Simulation summary

Within PBEsol, monoclinic PtPd2NiSi4 in Pm (biaxial ε∥ = +2%, (010) plane) is found to have a longest distance from Ni to its first shell of neighbours of 2.864 Å and a strain normal to the (010) plane of -2.873 %. orthorhombic TiMo in Cmmm (biaxial ε∥ = +0.5%, (001) plane) was studied in AM05, where its volume equals 15.6 Å³/atom. Pd was studied in MS2, where its volume equals 14.6 Å³/atom. In the lab, it shows a volume of 14.71 Å³/atom (diffraction). NiAs-type CrSb (ferromagnetically ordered) was studied in r²SCAN, where its magnetic moment equals 1.55 μB/atom. Within r²SCAN, TaW3Ag in Cm (at 5 GPa) is found to have a density of states within about 0.2 eV of the Fermi level of 0.603 states/eV per atom. Within PBE, AuPO2 in R-3m (remark: doubtful) is found to have a density of states within about 0.2 eV of the Fermi level of 0.087 states/eV per atom. Within PBE, Y2Cr3Ge5 in C2/c is found to have a volume of 17.7 Å³/atom. tetragonal K4PtNiH4 in P4/mmm was studied in MACE-MPA-0+D3(BJ) (machine-learned potential) (remark: without LO-TO splitting), where its highest zone-center phonon equals 1963 cm-1. rhombohedral La2WS6 in R-3 (pressurized to 1.5 GPa) was studied in PBE, where its change in volume equals -2.653 %. Within LDA, cubic LaGeAlTiO6 in F-43m is found to have a formation energy of -3.02 eV/atom. Within SevenNet-0 (machine-learned potential), tetragonal ThPt2Ge2 in P4/nmm is found to have a volume of 19.4 Å³/atom. monoclinic V2TaNbO8 in C2/m (uniaxial [100] strain of -1.5%) was studied in PBE, where its longest distance from Nb to its first shell of neighbours equals 2.017 Å and its mean transverse strain equals 0.556 %. Within LDA, Mg2YCSb in P4/mmm is found to have a density of states within about 0.2 eV of the Fermi level of 0.120 states/eV per atom. Within PBEsol+U, cubic perovskite BaTiO3 (remark: doubtful) is found to have a hole mass (harmonic mean over directions) of 1.054 m_e. trigonal MoSi3C4 in P3m1 was studied in r²SCAN, where its volume equals 11.0 Å³/atom. tetragonal Sr2RuNbO6 in I4/m (biaxial ε∥ = +0.75%, (001) plane) was studied in MACE-MPA-0 (machine-learned potential), where its energy relative to the unstrained cell equals 1.012 meV/atom and its mean in-plane stress, positive in tension equals 1.619 GPa.